Cd1 Mg2 Pt1 Sr1 (space group I4mm, No. 107) was studied in r2SCAN, where its near-Fermi-level density of states (DOS, window half-width ≈ 0.2 eV) equals 0.472 states/eV per atom, its intraband plasma frequency ωp (isotropic average) equals 5.152 eV, its in-plane Drude plasma frequency equals 5.132 eV, its free-carrier plasma energy in the c direction equals 5.193 eV, its orientation-averaged ρλ product equals 14.19 10⁻¹⁶ Ω m² and its ρλ figure of merit for basal-plane transport equals 13.87 10⁻¹⁶ Ω m². Within LAK, MgSc2Ga (space group P4/mmm) is found to have a near-Fermi-level density of states (DOS, window half-width ≈ 0.2 eV) of 0.833 states/eV per atom and a mean Fermi speed of 3.086 10⁵ m/s. Within LAK, Ge1 Pt1 (space group C2/m, No. 12) (P = 2 GPa) is found to have a near-Fermi-level density of states (DOS, window half-width ≈ 0.2 eV) of 0.377 states/eV per atom. Pd3 W1 (space group I4/mmm, No. 139) was studied in LDA (VWN), where its near-Fermi-level density of states (DOS, window half-width ≈ 0.2 eV) equals 0.671 states/eV per atom and its mean Fermi speed equals 3.875 10⁵ m/s. Within WC, Hf1 Zr2 (space group I4/mmm, No. 139) is found to have a near-Fermi-level density of states (DOS, window half-width ≈ 0.2 eV) of 1.533 states/eV per atom and a mean Fermi speed of 3.725 10⁵ m/s. Au4 Sc1 (space group I4/m, No. 87) was studied in LDA, where its near-Fermi-level density of states (DOS, window half-width ≈ 0.2 eV) equals 0.287 states/eV per atom. Within r²SCAN+SOC, Al1 Ba1 Ga2 Zn1 (space group I-4m2, No. 119) (+2% strain applied along the [001] axis) is found to have a near-Fermi-level density of states (DOS, window half-width ≈ 0.2 eV) of 0.309 states/eV per atom, an E_strained − E_unstrained of 1.826 meV per atom and a uniaxial tensile stress (negative in compression) of 1.262 GPa. Cu1 Ga1 Ru1 (space group P4/nmm, No. 129) was studied in LDA, where its near-Fermi-level density of states (DOS, window half-width ≈ 0.2 eV) equals 0.611 states/eV per atom. Within LDA, NbPd2 (space group Immm) is found to have a near-Fermi-level density of states (DOS, window half-width ≈ 0.2 eV) of 0.594 states/eV per atom and a mean Fermi speed of 5.733 10⁵ m/s. Within r2SCAN, NbTi3C2N2 (space group I4/mmm) is found to have a near-Fermi-level density of states (DOS, window half-width ≈ 0.2 eV) of 0.342 states/eV per atom. WPt2 (space group Immm) (+2% biaxial strain in the (001) plane) was studied in HSE06, where its near-Fermi-level density of states (DOS, window half-width ≈ 0.2 eV) equals 0.426 states/eV per atom, its mean Fermi speed equals 6.932 10⁵ m/s, its E_strained − E_unstrained equals 23.04 meV per atom and its mean in-plane stress σ∥ (positive = tensile) equals 11.91 GPa. Cu3Au-type Ni3In was studied in AM05, where its near-Fermi-level density of states (DOS, window half-width ≈ 0.2 eV) equals 1.076 states/eV per atom, its mean Fermi speed equals 2.245 10⁵ m/s, its spin polarisation in the vicinity of the Fermi level equals -47.26 % and its max. atomic spin moment ms equals 0.250 μ_B. Within PBEsol, Rh4 Ti1 (space group I4/mmm, No. 139) is found to have a near-Fermi-level density of states (DOS, window half-width ≈ 0.2 eV) of 1.237 states/eV per atom, a modulus of rigidity (Hill average) of 92.46 GPa, an aggregate Young's modulus Y (VRH) of 247.4 GPa, an elastic stiffness constant C11 of 401.1 GPa, an elastic stiffness constant C12 of 138.5 GPa and an elastic stiffness constant C13 of 208.6 GPa. Within HSE12s, O2 Ti3 V1 Zr2 (space group Imm2, No. 44) (-1.2% strain applied along the [010] axis) is found to have a near-Fermi-level density of states (DOS, window half-width ≈ 0.2 eV) of 0.464 states/eV per atom. Within HISS, Ge6SiC (space group R3m) (+0.5% uniaxial strain along [0001]) is found to have a near-Fermi-level density of states (DOS, window half-width ≈ 0.2 eV) of 0.039 states/eV per atom, an E_strained − E_unstrained of 0.353 meV per atom and a uniaxial tensile stress (negative in compression) of 1.127 GPa. Within PBEsol, Hf1 Mo1 Ni1 Ti1 (space group P4mm, No. 99) is found to have a near-Fermi-level density of states (DOS, window half-width ≈ 0.2 eV) of 0.873 states/eV per atom, a modulus of rigidity (Hill average) of 57.74 GPa, an aggregate Young's modulus Y (VRH) of 155.6 GPa, an elastic stiffness constant C11 of 258.8 GPa, an elastic stiffness constant C12 of 143.7 GPa and an elastic stiffness constant C13 of 112.3 GPa. F3 Rb1 Ta1 (space group Pm-3m, No. 221) (-2.25% (001) biaxial strain, out-of-plane dimension fixed) was studied in rMGGAC, where its near-Fermi-level density of states (DOS, window half-width ≈ 0.2 eV) equals 1.018 states/eV per atom. SrLaPt2Sb2 (space group P-3m1) was studied in PBEsol, where its near-Fermi-level density of states (DOS, window half-width ≈ 0.2 eV) equals 0.492 states/eV per atom, its modulus of rigidity (Hill average) equals 27.81 GPa, its aggregate Young's modulus Y (VRH) equals 74.56 GPa, its elastic stiffness constant C11 equals 154.1 GPa, its elastic stiffness constant C12 equals 107.8 GPa and its elastic stiffness constant C13 equals 47.04 GPa. LaCdZnAl2 (space group I-4m2) was studied in SOGGA, where its near-Fermi-level density of states (DOS, window half-width ≈ 0.2 eV) equals 0.294 states/eV per atom. Within LDA, L10 NiFe (space group P4/mmm) is found to have a near-Fermi-level density of states (DOS, window half-width ≈ 0.2 eV) of 0.823 states/eV per atom, a spin polarisation in the vicinity of the Fermi level of 1.18 % and a max. atomic spin moment ms of 2.259 μ_B. In the lab, NiFe (alloy, Fm-3m) shows an ordered moment of 2.6 μB (for Fe, neutron diffuse scattering). Al1 Si1 Ta4 (space group I422, No. 97) was studied in HSE06, where its near-Fermi-level density of states (DOS, window half-width ≈ 0.2 eV) equals 0.471 states/eV per atom, its modulus of rigidity (Hill average) equals 124.1 GPa, its aggregate Young's modulus Y (VRH) equals 311.6 GPa, its elastic stiffness constant C11 equals 307.5 GPa, its elastic stiffness constant C12 equals 191.7 GPa and its elastic stiffness constant C13 equals 134.3 GPa. Within HSEsol+SOC, Ag3 In1 Sr2 (space group Cm, No. 8) (P = 3 GPa) is found to have a near-Fermi-level density of states (DOS, window half-width ≈ 0.2 eV) of 0.472 states/eV per atom. Within WC, LaZrCu2Ga2 (space group P-6m2) is found to have a near-Fermi-level density of states (DOS, window half-width ≈ 0.2 eV) of 0.938 states/eV per atom. Co1 W1 (space group Pm-3m, No. 221) was studied in PBEsol (remark: not the ground state), where its near-Fermi-level density of states (DOS, window half-width ≈ 0.2 eV) equals 1.816 states/eV per atom, its spin polarisation in the vicinity of the Fermi level equals -38.57 % and its max. atomic spin moment ms equals 1.278 μ_B. Cu1 Ru2 Sc3 (space group P4/mmm, No. 123) was studied in HSE12, where its near-Fermi-level density of states (DOS, window half-width ≈ 0.2 eV) equals 0.456 states/eV per atom. Within PBEsol, TaNiCuAl (space group F-43m) (on the lattice of TaIrCuAl) is found to have a near-Fermi-level density of states (DOS, window half-width ≈ 0.2 eV) of 0.504 states/eV per atom, a mean Fermi speed of 4.205 10⁵ m/s and a max. atomic spin moment ms of 0.000 μ_B. Au2CrO2 (space group P-3m1) (+1% biaxial strain in the (0001) plane, other dimensions held) was studied in HSE06 (remark: doubtful), where its near-Fermi-level density of states (DOS, window half-width ≈ 0.2 eV) equals 0.238 states/eV per atom. Ga1 In1 Ti4 (space group P-6m2, No. 187) was studied in r2SCAN, where its near-Fermi-level density of states (DOS, window half-width ≈ 0.2 eV) equals 1.104 states/eV per atom. Within r2SCAN, Ca1 Sn1 Zn1 (space group P4/nmm, No. 129) is found to have a near-Fermi-level density of states (DOS, window half-width ≈ 0.2 eV) of 0.153 states/eV per atom, an intraband plasma frequency ωp (isotropic average) of 2.483 eV, an in-plane Drude plasma frequency of 2.942 eV, a free-carrier plasma energy in the c direction of 1.086 eV, an orientation-averaged ρλ product of 50.19 10⁻¹⁶ Ω m² and a ρλ figure of merit for basal-plane transport of 38.61 10⁻¹⁶ Ω m². Ag2 In1 Ta1 (space group F-43m, No. 216) was studied in SCAN, where its near-Fermi-level density of states (DOS, window half-width ≈ 0.2 eV) equals 0.609 states/eV per atom and its mean Fermi speed equals 3.499 10⁵ m/s. Bi1 Ga2 P1 (space group P3m1, No. 156) was studied in PBEsol, where its near-Fermi-level density of states (DOS, window half-width ≈ 0.2 eV) equals 0.180 states/eV per atom and its mean Fermi speed equals 3.697 10⁵ m/s. Pd5 Pt1 (space group P4/mmm, No. 123) was studied in OFR2, where its near-Fermi-level density of states (DOS, window half-width ≈ 0.2 eV) equals 2.100 states/eV per atom.